DFT results

Crystal; Symmetry; Case; expt.; Method; Remark; Result
monoclinic Cs₂FeO(PO₄); Cc; -; -; r2SCAN+U; -; decomposition energy (negative if stable) 0 meV/atom
hexagonal NaNbSe₂; P6̄m2; -; NaNbSe2 (P63/mmc): volume 20.10 Å³/atom (diffraction); r2SCAN+rVV10; -; V/N 20.3 Å^3/atom
orthorhombic SrCr₂Se₄; Imma; -; -; r²SCAN; -; "maximum on-site magnetic moment 3.07 Bohr magnetons; saturation magnetic polarisation Js 0.42 T; E(lowest non-FM order) − E(FM) 31 meV per magnetic atom"
rhombohedral KNa₄F₅; R3̄m; -; -; r2SCAN+U; -; V/N 13.3 Å^3/atom
tetragonal Pt₅AlSb; P4/mmm; -; -; r²SCAN; -; E_form -0.46 eV/atom
orthorhombic ZrCo₂Si₅; Cmmm; -; -; GGA-PBE; -; V/N 14.2 Å^3/atom
orthorhombic CsFeSi₂O₆; Fdd2; -; -; GGA-PBE; -; "calculated density 3.08 g/cm³; decomposition energy (negative if stable) 51 meV/atom; E_coh 5.59 eV/atom"
tetragonal Sc₃Ni₄Sb₄; I4̄2m; -; -; GGA-PBE; -; E_form -0.63 eV/atom
Sc4ZnGa; I422; -; -; r²SCAN; -; E_form -0.33 eV/atom
Cu2GeO5; P-1; -; -; r2SCAN+rVV10; -; V/N 10.2 Å^3/atom
hexagonal caesium hexafluorophosphate (CsPF₆); P6₃/mmc; -; -; r²SCAN; -; "calculated density 3.42 g/cm³; decomposition energy (negative if stable) -230 meV/atom; E_coh 4.21 eV/atom"
tetragonal Sr₄FeRuO₈; P4/mmm; -; -; r²SCAN; the magnetic order is undecided; "maximum on-site magnetic moment 3.21 Bohr magnetons; saturation magnetic polarisation Js 0.37 T; magnitude of the spin polarisation P at the Fermi energy 51 %; E(lowest non-FM order) − E(FM) 1 meV per magnetic atom"
tetragonal Ba₂Sr₂Cu₂Fe₂O₉; P4/mmm; -; -; r²SCAN; -; magnetic moment per atom 0.00 Bohr magnetons per atom
orthorhombic YFe₃Co₂; Imm2; -; -; r²SCAN; -; E_form -0.03 eV/atom
tetragonal Ti₅Ni₃; I4/mcm; -; -; r²SCAN; -; "calculated density 6.02 g/cm³; decomposition energy (negative if stable) 50 meV/atom; E_coh 4.93 eV/atom; total density of states (TDOS) at EF 1.27 per eV per atom"
orthorhombic CsLu₃O₅; Pmmm; -; -; HSE; -; calculated Eg 5.43 eV
La5Sm3Mg2Cu2; F-43m; -; -; r²SCAN; "4f moments left out; the magnetic order is undecided"; magnetic moment per atom 0.06 Bohr magnetons per atom
orthorhombic Zn₂FeO₃; Cmc2₁; element: Fe; -; PBEsol+U+V (U and V by linear response); -; highest PBEsol+U+V on-site magnetic moment 3.30 Bohr magnetons
chalcopyrite TlAgS₂; -; -; -; HSE; -; "calculated direct band gap 0.51 eV; calculated density 6.06 g/cm³; decomposition energy (negative if stable) -17 meV/atom"
CrB-type PrGa; -; -; -; r²SCAN; "4f moments left out; the magnetic order is undecided"; magnetic moment per atom 0.12 Bohr magnetons per atom
monoclinic strontium selenite (SrSeO₃); P2₁/m; -; volume 15.29 Å³/atom (295 K, diffraction); r²SCAN; -; V/N 15.3 Å^3/atom
triclinic Sm₄Ni₄O₁₁; P1̄; -; -; r2SCAN+U; -; "calculated density 7.66 g/cm³; decomposition energy (negative if stable) 61 meV/atom"
triclinic dimagnesium diborate (Mg₂B₂O₅); P1̄; -; -; PBE0; -; E_form -2.74 eV/atom
tetragonal SrFeH₈; I4mm; -; -; r²SCAN; -; magnetic moment per atom 0.00 Bohr magnetons per atom